With HSE06, we obtain for Ga₄AlP₃As₂ (space group Imm2) a calculated electronic band gap of 2.00 eV. With HSE06, we obtain for ScIn₂Al₂N₅ (space group R3m) (ordered R3m structure with 20% unlike-atom pairs) a calculated electronic band gap of 1.84 eV. Calculations on Ge4SSe3 (space group Cmmm) with LDA yield a calculated electronic band gap of 0.00 eV. As measured, GeS0.25Se0.75 (alloy, Pnma) has a band gap of 1.27 eV (nanostructure, diffuse reflectance). Calculations on Cu₄Cd₂SnSiS₂Se₆ (space group Cm) (uniaxial [001] strain of +3%) with HSE06 yield a calculated electronic band gap of 1.14 eV. Calculations on Mn₂RuC₆As₆ (space group P-31m) with HSE06 (remark: not the ground state) yield a calculated electronic band gap of 0.80 eV. Calculations on Rb₂PdH₆ (space group Fm-3m) (-1% (001) biaxial strain) with PBEsol+DMFT yield a calculated electronic band gap of 3.40 eV. Calculations on Co2PtNi (space group P4/mmm) with HSE06 yield a calculated electronic band gap of 0.00 eV. Calculations on Pd₂AgGe (space group P4/mmm) (in the unit cell of Pd₂AgSn) with HSE06 yield a calculated electronic band gap of 0.00 eV. With rVV10, we obtain for C7H7NO3S (space group P-1) a calculated electronic band gap of 1.54 eV. Calculations on Ba₃Lu₂S₆ (space group I4/mmm) with HSE06 yield a calculated electronic band gap of 2.45 eV. Calculations on Sr₄Cu₄TeSSe₄ (space group P-1) with LDA yield a calculated electronic band gap of 0.80 eV. With optPBE-vdW, we obtain for InGa₆N₄As₃ (space group R3m) (+1% biaxial strain in (0001), no Poisson relaxation) a calculated electronic band gap of 0.00 eV.